Computed values

r2SCAN run on orthorhombic lithium thioindate finished: a = 6.937 Å, lattice constant b = 8.097 Å, lattice constant c = 6.531 Å [measured: a = 6.874, b = 8.033, c = 6.462 Å (orthorhombic wurtzite-type (beta-NaFeO2 type), Pna21 setting, X-ray diffraction, on the paper's own axes)]
HSE06 run on Sc5Ga3 [No. 193] finished: a = 8.092 Å, lattice constant c = 5.981 Å [measured: a = 8.067, c = 6.036 Å (Si3Mn5 type)]